DFT results

Crystal & Symmetry & Case & Functional & Remark & Result & experimental value \\
\hline
LiAgClBr & P4/mmm & - & PBE & - & bulk modulus 35 GPa & - \\
Sc4InN5 & Immm & +1.5% biaxial strain in the (001) plane & PBEsol & - & energy relative to the unstrained cell 6.877 meV/atom; mean in-plane stress, positive in tension 6.503 GPa & - \\
Zr6TiTe2 & P-62m & - & AM05 & - & density of states within about 0.2 eV of the Fermi level 0.805 states/eV per atom & - \\
ordered NbTi3Si3.5Ge0.5 & Pmmm & under 4 GPa & rSCAN & - & density of states within about 0.4 eV of the Fermi level 0.543 states/eV per atom & - \\
SbTaAs2I2 & P-6m2 & - & LDA (VWN) & - & density of states within about 0.2 eV of the Fermi level 0.761 states/eV per atom & - \\
ordered ScIn0.5Ga0.5Se3 & R3 & +3% biaxial strain in (0001), no Poisson relaxation & r2SCAN & - & mean distance to the nearest neighbour 2.655 Å; shortest distance from In to its first shell of neighbours 2.707 Å; longest distance from In to its first shell of neighbours 2.987 Å & - \\
orthorhombic sodium tetrafluoroborate & - & -0.5% biaxial strain parallel to (100) & RPBE & - & energy relative to the unstrained cell 0.124 meV/atom; mean in-plane stress, positive in tension -0.310 GPa & - \\
CdV2B2O7 & R-3c & - & r2SCAN & - & net magnetic moment 0.0 μB/atom & - \\
CSi3 & P-4m2 & shear strain of +2.25% between the [100] and [001] directions & LDA & - & density of states within about 0.2 eV of the Fermi level 0.145 states/eV per atom & - \\
ordered Na0.5Li0.5TaO3 & Cmmm & - & MACE-MPA-0 (machine-learned potential) & - & shear modulus (Hill average) 104.0 GPa; Young's modulus (Hill average) 251.4 GPa; Poisson's ratio (Hill average) 0.209; longitudinal speed of sound in a polycrystal 6.463 km/s; transverse speed of sound in a polycrystal 3.919 km/s; elastic Debye temperature 563.7 K & - \\
Pb2ZnSeTe2 & I4mm & on the lattice of Pb2CdSeTe2 & r2SCAN & - & mean distance to the nearest neighbour 2.835 Å; mean distance from the Zn site to its 6 nearest neighbours 2.994 Å & - \\
ordered InP0.75As0.25 & Cm & - & PET-OMat-S (machine-learned potential) & - & bulk modulus 55 GPa & - \\
ordered Ge0.25Si0.75O2 & Pmmm & +1.6% biaxial strain parallel to (001) & HSE06@PBE & - & theoretical smallest direct gap 5.535 eV & - \\
Li7TaO6 & R3 & - & LDA & - & hole mass (harmonic mean over directions) 1.125 m_e & - \\
gray arsenic & R-3m & - & vdW-DF-C09 & - & volume 22 Å³/atom & volume = 21.30 Å³/atom (4 K, diffraction) \\
wurtzite GaN & P63mc & - & HSE06@PBE & - & theoretical band gap 2.9 eV & band gap = 3.39 eV (wurtzite, 298 K) \\
CdMg2Sb2 & P-3m1 & - & PW91 & - & elastic constant C33 66.76 GPa; elastic constant C44 5.02 GPa; Poisson's ratio (Hill average) 0.435; longitudinal speed of sound in a polycrystal 3.191 km/s; transverse speed of sound in a polycrystal 1.079 km/s; elastic Debye temperature 120.7 K & - \\
GaB4N3P2 & R3m & - & GFN1-xTB (tight binding) & - & elastic constant C13 89.72 GPa; elastic constant C33 492.5 GPa; elastic constant C44 109.5 GPa & - \\
HfNbSe4 & P-4m2 & - & PBEsol & - & density of states within about 0.2 eV of the Fermi level 0.832 states/eV per atom & - \\
ordered AlP0.25As0.75 & Pmm2 & +2.25% biaxial strain in (001), no Poisson relaxation & PBE & - & theoretical band gap 1.4 eV & - \\
Ga2AlSb3 & Cm & - & PET-OMat-S (machine-learned potential) & - & formation energy -0.1 eV/atom & - \\
Sn7C & Cm & - & PBEsol & - & formation energy 0.4 eV/atom & - \\
ordered Zr0.375Ti0.625Si & Pmm2 & - & PET-OMAD-S (machine-learned potential) & - & formation energy -0.6 eV/atom & - \\
BaSrTi2O6 & Amm2 & - & MACE-MPA-0 (machine-learned potential) & - & formation energy -3.3 eV/atom & - \\
Hf2CN & R-3m & -1% biaxial strain parallel to (0001) & PBEsol & - & strain normal to the (0001) plane 0.620 % & - \\
tin sesquioxide & P2_1/c & - & PBE & - & formation energy -1.4 eV/atom & - \\
ScGe2SbS5 & - & two-dimensional (2D) nanosheet & r2SCAN & doubtful & ionization energy 6.5 eV & - \\
PbGeSeS3 & P1 & with the lattice vectors of SnGeSeS3 & optB86b-vdW & - & theoretical band gap 0.6 eV & - \\
matlockite (PbFCl) & P4/nmm & under 2 GPa & AM05 & doubtful & hole mass (harmonic mean over directions) 0.873 m_e & - \\
VSiC2 & P6_3mc & uniaxially strained by -0.75% along [1-100] & vdW-DF-cx & - & density of states within about 0.2 eV of the Fermi level 0.494 states/eV per atom & - \\
ordered Na0.5Li0.5GaTe2 & I-4 & - & MS2 & - & theoretical band gap 2.0 eV & - \\
TaNb2N3 & Pmn2_1 & - & LDA & - & density of states within about 0.4 eV of the Fermi level 0.112 states/eV per atom & - \\